First-principles data

Dy4TcGa12 (space group Im-3m) was studied in r²SCAN, where its G equals 45 GPa and its Young's modulus (Y) equals 117 GPa.
Lu16Cu15MoO48 (space group P-1) was studied in r2SCAN+U, where its G equals 65 GPa and its Young's modulus (Y) equals 171 GPa.
Within r²SCAN, PdZr₃ (space group Cmcm, No. 63) is found to have a G of 31 GPa and a Young's modulus (Y) of 85 GPa.
IrNiTb₂ (space group P2₁/m, No. 11) was studied in r²SCAN, where its G equals 34 GPa and its Young's modulus (Y) equals 90 GPa.
Within r²SCAN, Er₅P₄Se (space group Immm, No. 71) is found to have a G of 68 GPa and a Young's modulus (Y) of 165 GPa.
MgZn2-type Mg₂Ba was studied in r²SCAN, where its G equals 14 GPa and its Young's modulus (Y) equals 36 GPa.
Within r²SCAN, scheelite-type YAsO₄ is found to have a G of 77 GPa and a Young's modulus (Y) of 198 GPa.
Within r²SCAN, Al₃Sc (space group R3̄m, No. 166) is found to have a G of 69 GPa and a Young's modulus (Y) of 165 GPa. Experiment gives Al3Sc (L1_2, Pm-3m) a shear modulus of 68 GPa (298 K). Experiment gives Al3Sc (Pm-3m) a Young's modulus of 164.2 GPa (polycrystal, ultrasonic pulse echo).